Computed values

| Compound | Symmetry | System | Theory | Remark | Result | observed |
|---|---|---|---|---|---|---|
| TlGaF6 | R-3 | Si substituting for Ga, 1 in 4 | mBEEF | - | calculated widest gap near the Fermi level 3.373 eV; calculated gap between filled and empty levels 0.000 eV | - |
| CsKNa₂Te₂ | P3̄m1 | (101̄0) surface, 4.6 Å film | hybrid DFT (HSE06) | - | calculated smallest direct gap 1.586 eV | - |
| SnPtS₃Se | C2/m | neutral sulfur on the selenium site (SSe), 48-atom cell | optB88-vdW | - | calculated widest gap near the Fermi level 0.670 eV; calculated gap between filled and empty levels 0.670 eV | - |
| Cs₄CrSeS₃ | Cm | - | hybrid DFT (HSE06) | - | net moment 0.22 μB per atom | - |
| SnSiGe₂ | C222 | neutral tin-site vacancy (VSn) (site 2 of 2), 24-atom cell | MS2 | - | calculated gap between filled and empty levels 0.000 eV | - |
| WMo₂CrN₄ | P6̄m2 | (112̄0) surface, 7.0 Å film | DFT (r2SCAN) | - | surface energy 2.57 J/m² | - |
| molybdenum tetrabromide | C2/m | - | DFT (LDA) | doubtful: the moment doesn't fit the electron count, so bands are partly filled on this k-mesh | largest spin moment on one atom 0.148 μB | - |
| LaYAgCu | F4̄3m | (110) surface, 7.6 Å film | DFT (r2SCAN) | - | surface energy 0.95 J/m² | - |
| quartz (silica) | P3₂21 | bismuth dopant on a silicon site (BiSi), 1 in 9 | DFT (LDA) | doubtful: it includes the strain energy of another functional's geometry | substitution energy 7.32 eV | - |
| InGaSe2 | Pmma | sheet, 1 layer | HSE06+D3 | - | ionization potential 6.30 eV | - |
| Mg3ZnO4 | P4/nmm | (100) surface, 4.5 Å film | hybrid DFT (HSE06) | - | electron affinity 3.10 eV | - |
| Sc₂FeCo₃ | R3̄m | hafnium dopant on a scandium site (HfSc), 1 in 8 | DFT-PBEsol | - | density of states within about 0.4 eV of the Fermi level 1.073 states/eV per atom; spin polarisation near the Fermi level -23.67 %; net spin moment of the cell 13.83 μB; largest spin moment on one atom 1.897 μB | - |
| IrCo | I4₁/amd | (001) surface, 3.7 Å film | hybrid DFT (HSE06) | - | calculated band gap 0.00 eV | - |
| Ag₄InSnSb₂ | Pmm2 | - | OFR2 | - | density of states within about 0.4 eV of the Fermi level 0.384 states/eV per atom | - |
| PtAg2Cu4 | R3m | (11-20) surface, 6.8 Å film | DFT (r2SCAN) | - | mean distance to the nearest neighbour 2.520 Å; distance between the film's outermost nuclei 5.838 Å; shortest distance between two atoms 2.365 Å | - |
| FeIn2S4 | I-42m | (101) surface, 9.9 Å film | DFT (LDA) | - | calculated band gap 0.00 eV | bulk FeIn2S4 (alloy, Fd-3m): band gap 1.45 eV (80 K, optical transmission) |